Calculated properties

Calculations on a Si substitutional on P in tetragonal CuGa3P2Se2 (P-4m2) (25% Si-doped) with MS2 yield a calculated largest Eg near the Fermi energy of 0.997 eV and a calculated highest occupied to lowest unoccupied eigenvalue gap of 0.000 eV.

With N12, we obtain for a neutral Cl vacancy in RbCdIrCl6 (P312) (27-atom cell) a calculated largest Eg near the Fermi energy of 0.787 eV and a calculated highest occupied to lowest unoccupied eigenvalue gap of 0.787 eV.

With HSE06 hybrid DFT, we obtain for monoclinic Mg2NiBr6 (C2/m) (remark: doubtful) a calculated largest Eg near the Fermi energy of 3.544 eV.

Calculations on As substituting for O (next to 1 Sn and 2 Ti) in Sn2TiO4 (P42/mbc) (1 in 16) with HSE06 hybrid DFT (remark: doubtful: a hybrid seldom loses a moment, so this one has probably kept a false state from its start) yield a calculated largest Eg near the Fermi energy of 0.887 eV, a calculated highest occupied to lowest unoccupied eigenvalue gap of 0.000 eV, a net spin magnetisation per cell of 0.000 Bohr magnetons and a largest single-site spin moment (m_max) of 0.000 Bohr magnetons. Experimentally, undoped Sn2TiO4 (P42/mbc) has a band gap of 1.5 eV (powder, surface photovoltage spectroscopy).

Calculations on Al substituting for C in MgSnC2O6 (R-3) (1 in 14) with HSE06 hybrid DFT yield a calculated largest Eg near the Fermi energy of 4.017 eV, a calculated highest occupied to lowest unoccupied eigenvalue gap of 0.000 eV, a net spin magnetisation per cell of 1 Bohr magnetons and a largest single-site spin moment (m_max) of 0.069 Bohr magnetons.

Calculations on Cd3Zn5S5Se3 (P1) with HSE06 hybrid DFT yield a calculated largest Eg near the Fermi energy of 2.218 eV and a calculated highest occupied to lowest unoccupied eigenvalue gap of 2.218 eV.

With DFT (PBEsol), we obtain for an Al substitutional on Hg in tetragonal K2HgSiTe4 (I-42m) (substituted fraction x = 1/4) a calculated largest Eg near the Fermi energy of 0.566 eV and a calculated highest occupied to lowest unoccupied eigenvalue gap of 0.000 eV.

Calculations on monoclinic Na2ZnGeO4 (Pc) with DFT-LDA yield a calculated largest Eg near the Fermi energy of 2.636 eV and a calculated highest occupied to lowest unoccupied eigenvalue gap of 2.636 eV.

With r2SCAN meta-GGA, we obtain for a neutral Se vacancy in MgAl2Se4 (I-4) (56-atom cell) a calculated largest Eg near the Fermi energy of 2.819 eV and a calculated highest occupied to lowest unoccupied eigenvalue gap of 2.819 eV.

Calculations on a Sc substitutional on Ag in chalcopyrite AIS (substituted fraction x = 1/8) with r2SCAN+D3(BJ) (remark: doubtful: the moment doesn't fit the electron count, so bands are partly filled on this k-mesh) yield a calculated largest Eg near the Fermi energy of 0.850 eV and a calculated highest occupied to lowest unoccupied eigenvalue gap of 0.000 eV. As measured, undoped AgInS2 (chalcopyrite, I-42d) has a band gap of 1.9 eV (direct, at unspecified low temperature, electroreflectance).

Calculations on Cd2Zn5Te7 (R3m) with HSE06 hybrid DFT yield a calculated largest Eg near the Fermi energy of 1.797 eV and a calculated highest occupied to lowest unoccupied eigenvalue gap of 1.797 eV.

Calculations on an Au substitutional on Ag in monoclinic MgAg2SiSSe3 (Cm) (substituted fraction x = 1/8) with DD-RSH-CAM yield a calculated largest Eg near the Fermi energy of 2.394 eV and a calculated highest occupied to lowest unoccupied eigenvalue gap of 2.394 eV.

Calculations on a Ca substitutional on Sn in ilmenite cadmium metastannate (R-3) (substituted fraction x = 1/8) with optB86b-vdW yield a calculated largest Eg near the Fermi energy of 1.128 eV and a calculated highest occupied to lowest unoccupied eigenvalue gap of 0.000 eV. Measurements on undoped CdSnO3 (ilmenite, R-3) find a band gap of 3.07 eV.

With HSE06 hybrid DFT, we obtain for a neutral B vacancy in a sheet of BSe (36-atom cell) a calculated largest Eg near the Fermi energy of 2.314 eV and a calculated highest occupied to lowest unoccupied eigenvalue gap of 0.000 eV.

With AK13, we obtain for a neutral vacancy on the As sublattice (site 3 of 4) in monoclinic InAl5P2As4 (Pm) (24-atom simulation cell) a calculated largest Eg near the Fermi energy of 0.600 eV and a calculated highest occupied to lowest unoccupied eigenvalue gap of 0.000 eV.

With evGW0@r2SCAN, we obtain for monoclinic Li3RuO4 (P2/c) a calculated largest Eg near the Fermi energy of 2.923 eV and a calculated highest occupied to lowest unoccupied eigenvalue gap of 2.923 eV.

With HSE06 hybrid DFT, we obtain for a Hg substitutional on Cd in monoclinic Ag2CdSiSe3Te (Cm) (substituted fraction x = 1/4) a calculated largest Eg near the Fermi energy of 1.077 eV and a calculated highest occupied to lowest unoccupied eigenvalue gap of 1.077 eV.

Calculations on a Sc substitutional on Mg (4-fold site) in trigonal Mg3Nb6O11 (P-3m1) (substituted fraction x = 1/6) with MS-B86bl yield a calculated largest Eg near the Fermi energy of 0.285 eV and a calculated highest occupied to lowest unoccupied eigenvalue gap of 0.000 eV.

With HSE03, we obtain for tetragonal CuPS3 (P42/mnm) a calculated largest Eg near the Fermi energy of 2.126 eV and a calculated highest occupied to lowest unoccupied eigenvalue gap of 2.126 eV. In experiments on it, the band gap is 2.2 eV (298 K, UV-vis diffuse reflectance).

Calculations on monoclinic Sr4Bi2O (P21/m) with HSE06 hybrid DFT yield a calculated largest Eg near the Fermi energy of 0.520 eV and a calculated highest occupied to lowest unoccupied eigenvalue gap of 0.520 eV.

With HSE06 hybrid DFT, we obtain for monoclinic ordered AlAs0.5Sb0.5 (Pm) a calculated largest Eg near the Fermi energy of 1.327 eV and a calculated highest occupied to lowest unoccupied eigenvalue gap of 1.327 eV.

Calculations on a neutral O interstitial defect in orthorhombic ordered Cd0.75Zn0.25S (Amm2) (32-atom simulation cell) with HSE06 hybrid DFT yield a calculated largest Eg near the Fermi energy of 2.299 eV and a calculated highest occupied to lowest unoccupied eigenvalue gap of 2.299 eV.

With HISS, we obtain for beta-gallium(III) oxide (C2/m) a calculated largest Eg near the Fermi energy of 5.531 eV and a calculated highest occupied to lowest unoccupied eigenvalue gap of 5.531 eV. Experiment gives it a band gap of 4.85 eV (β).

With HSE06 hybrid DFT, we obtain for a Hg substitutional on In (site 2 of 2) in rhombohedral TlInBr3 (R3) (substituted fraction x = 1/6) a calculated largest Eg near the Fermi energy of 0.432 eV and a calculated highest occupied to lowest unoccupied eigenvalue gap of 0.000 eV.

With rVV10, we obtain for AgInP2Se6 (P-31c) a calculated largest Eg near the Fermi energy of 0.280 eV and a calculated highest occupied to lowest unoccupied eigenvalue gap of 0.280 eV.

Calculations on triclinic ordered In0.375Ga0.625Se0.5S0.5 (P1) with TASK yield a calculated largest Eg near the Fermi energy of 1.683 eV and a calculated highest occupied to lowest unoccupied eigenvalue gap of 1.683 eV.

Calculations on a neutral vacancy on the Ga sublattice (site 2 of 2) in triclinic CdGa2Se2Te2 (P1) (35-atom simulation cell) with HSE06 hybrid DFT (remark: doubtful) yield a calculated largest Eg near the Fermi energy of 0.630 eV.

With HSE06 hybrid DFT, we obtain for a neutral vacancy on the Ga sublattice (site 2 of 6) in triclinic ordered In0.125Ga0.75Al0.125P (P1) (32-atom simulation cell) a calculated largest Eg near the Fermi energy of 0.606 eV and a calculated highest occupied to lowest unoccupied eigenvalue gap of 0.000 eV.

Calculations on an As substitutional on Si (next to 3 Ge and 1 Si) in trigonal Ge2Si (P-3m1) (substituted fraction x = 1/12) with HSE06 hybrid DFT yield a calculated largest Eg near the Fermi energy of 0.661 eV and a calculated highest occupied to lowest unoccupied eigenvalue gap of 0.000 eV.

With DFT-LDA, we obtain for B substituting for Ga (site 3 of 5) in InGa5AlP7 (Imm2) (1 in 10) a calculated largest Eg near the Fermi energy of 1.117 eV and a calculated highest occupied to lowest unoccupied eigenvalue gap of 1.117 eV.

With revPBE0, we obtain for a neutral O vacancy (next to 2 Mg and 2 Zn) in Mg2CdZn2O5 (C2) (30-atom cell) a calculated largest Eg near the Fermi energy of 3.313 eV and a calculated highest occupied to lowest unoccupied eigenvalue gap of 3.313 eV.

With HSE06 hybrid DFT, we obtain for triclinic AgC2N2H4S (P-1) a calculated largest Eg near the Fermi energy of 4.146 eV and a calculated highest occupied to lowest unoccupied eigenvalue gap of 4.146 eV.